Calculated properties

hexagonal Cl3La (space group P6_3/m) / r2SCAN+D3(BJ) / calculated minimum direct band gap: 4.516 eV [expt.: band gap = 7.0 eV]
F2Mg (space group Imma), started as C2/m / r²SCAN / calculated minimum direct band gap: 7.339 eV [expt.: F2Mg (P42/mnm): band gap = 12.4 eV (reflectance)]
rocksalt SeSn / vdW-DF2 / calculated minimum direct band gap: 0.247 eV [expt.: SeSn (orthorhombic, Pnma): smallest direct gap = 1.2 eV (300 K)]
AsGa3PSb (space group Imm2) / HSE06@PBE / calculated minimum direct band gap: 1.003 eV